{"compound": "infinite-layer SrFeO2", "system": "FM", "method": "PBE", "energy of formation [eV/atom]": -1.94}
{"compound": "HfNb2TiC4", "space_group": "C2/m", "system": "ε_biax = -1.5% in the (100) plane", "method": "LDA", "calculated band gap [eV]": 0.00}
{"compound": "CuZn2ScSe4", "space_group": "I-42m", "method": "LDA", "elastic constant C13 [GPa]": 64.22, "elastic constant C33 [GPa]": 94.62, "elastic constant C44 [GPa]": 24.52, "Poisson's ratio (Hill average)": 0.378, "longitudinal speed of sound in a polycrystal [km/s]": 4.330, "transverse speed of sound in a polycrystal [km/s]": 1.916}
{"compound": "V4AgAl11", "space_group": "P4mm", "method": "PBE", "net moment [μB/atom]": 0.00}
{"compound": "NaLaFeTaO6", "space_group": "F-43m", "system": "under 6 GPa", "method": "PBEsol", "remark": "doubtful", "net moment [μB/atom]": 0.10}
{"compound": "VOBrI", "system": "2D form, lattice parameters set to NbOBrI values", "method": "PBE", "remark": "doubtful", "calculated band gap [eV]": 0.83}
{"compound": "W2Mo2Se7Te", "space_group": "Pm", "system": "ε_biax = +2% in the (001) plane", "method": "PBE+D3(BJ)", "energy relative to the unstrained cell [meV/atom]": 10.25, "mean in-plane stress, positive in tension [GPa]": 3.995}
{"compound": "In2YAlN4", "space_group": "P3m1", "system": "ε_biax = +0.75% in the (0001) plane", "method": "PBE", "volume [Å³/atom]": 15.4}
{"compound": "indium monosulfide", "space_group": "Fm-3m", "system": "under 1 GPa", "method": "PBE+SOC", "density of states within about 0.2 eV of the Fermi level [states/eV per atom]": 0.509}
{"compound": "MnFeCo6", "space_group": "P4/mmm", "method": "PET-OMat-S (machine-learned potential)", "remark": "without LO-TO splitting", "top optical phonon [cm-1]": 276}
{"compound": "potassium hexahydridoplatinate", "space_group": "Fm-3m", "system": "ε_biax = +1.2% in the (110) plane", "method": "PBE", "density [g/cm³]": 3.348, "mean distance to the nearest neighbour [Å]": 1.927, "shortest distance from K to its first shell of neighbours [Å]": 2.897, "longest distance from K to its first shell of neighbours [Å]": 2.952, "strain normal to the (110) plane [%]": -0.874}
{"compound": "Sc3Al2BN6", "space_group": "P3m1", "method": "PBE", "calculated smallest direct gap [eV]": 2.699}
{"compound": "TiMoTe4", "space_group": "P-6m2", "method": "rev-vdW-DF2", "energy of formation [eV/atom]": -0.42}
{"compound": "TaNbN2", "space_group": "Pm", "method": "PBE", "density of states within about 0.4 eV of the Fermi level [states/eV per atom]": 0.090}
{"compound": "MnP4", "space_group": "I4/mmm", "system": "started as Immm", "method": "PBEsol", "remark": "not the ground state", "net moment [μB/atom]": 0.30}
{"compound": "Sr2BiTaO6", "space_group": "Pmm2", "system": "under 2 GPa", "method": "PBEsol", "remark": "doubtful", "mean electron mass [m_e]": 3.32}
{"compound": "LiGdSiO4", "space_group": "Pnma", "method": "PBE+U", "lattice constant a [Å]": 10.96, "lattice constant b [Å]": 6.489, "lattice constant c [Å]": 4.980}
{"compound": "Cs2NiO2", "space_group": "I4/mmm", "system": "-2.4% biaxial strain in the (001) plane", "method": "PBEsol", "remark": "doubtful", "hole mass (harmonic mean over directions) [m_e]": 1.839}
{"compound": "Ge2C3", "space_group": "R3m", "method": "r²SCAN+rVV10", "density [g/cm³]": 5.395, "mean distance to the nearest neighbour [Å]": 1.772, "lattice constant a [Å]": 2.871, "lattice constant c [Å]": 46.91, "mean distance from the Ge site to its first shell of neighbours [Å]": 1.983}
{"compound": "magnesia", "space_group": "P42/mnm", "system": "uniaxially strained by +2% along [001]", "method": "PBE", "hole mass (harmonic mean over directions) [m_e]": 2.025, "energy relative to the unstrained cell [meV/atom]": 1.902, "uniaxial stress, positive in tension [GPa]": 2.400}
{"compound": "Hf2Ti3N5", "space_group": "C2/m", "system": "-1.6% biaxial strain in the (001) plane", "method": "PBEsol", "density of states within about 0.2 eV of the Fermi level [states/eV per atom]": 0.389, "mean in-plane stress, positive in tension [GPa]": -9.842}
{"compound": "EuCaMn4P4", "space_group": "P2/m", "system": "-0.8% biaxial strain in the (001) plane", "method": "PBE", "volume [Å³/atom]": 16.8}
{"compound": "Cd2Zn6S5Se3", "space_group": "P3m1", "method": "Stillinger-Weber (force field)", "volume [Å³/atom]": 22.0}
{"compound": "vacancy-ordered double perovskite Rb2WCl6", "measured": "volume = 27.42 Å³/atom (293 K, diffraction)", "method": "PBEsol", "volume [Å³/atom]": 26.4}
{"compound": "SnGe", "space_group": "C2/m", "system": "+2.25% equibiaxial strain in (001), other strain components zero", "method": "r2SCAN", "remark": "doubtful: it includes the strain energy of another functional's geometry", "energy relative to the unstrained cell [meV/atom]": 2.027}
{"compound": "LiRh", "space_group": "P-6m2", "system": "ε_biax = -2% in the (0001) plane", "method": "PBEsol", "lowest optical phonon at the zone centre (negative if imaginary) [cm⁻¹]": 179.4}
{"compound": "strontium hydride", "space_group": "Fm-3m", "measured": "SrH2 (Pnma): volume = 14.93 Å³/atom (293 K, diffraction)", "method": "r2SCAN", "volume [Å³/atom]": 16.8}
{"compound": "iridium triantimonide", "space_group": "Im-3", "measured": "volume = 24.76 Å³/atom (diffraction)", "method": "PET-OMAD-S (machine-learned potential)", "volume [Å³/atom]": 25.0}
{"compound": "Ti2CSi", "space_group": "R-3m", "method": "PBEsol", "volume [Å³/atom]": 12.7}
{"compound": "ScAsSe2Te", "space_group": "R3m", "method": "SCAN", "calculated band gap [eV]": 0.26}
{"compound": "Pt2AuAg", "space_group": "C2/m", "method": "PBEsol", "volume [Å³/atom]": 15.8}
{"compound": "Li2Pt5Zn5", "space_group": "Cmm2", "method": "PET-MAD-S 1.6 (machine-learned potential)", "volume [Å³/atom]": 16.7}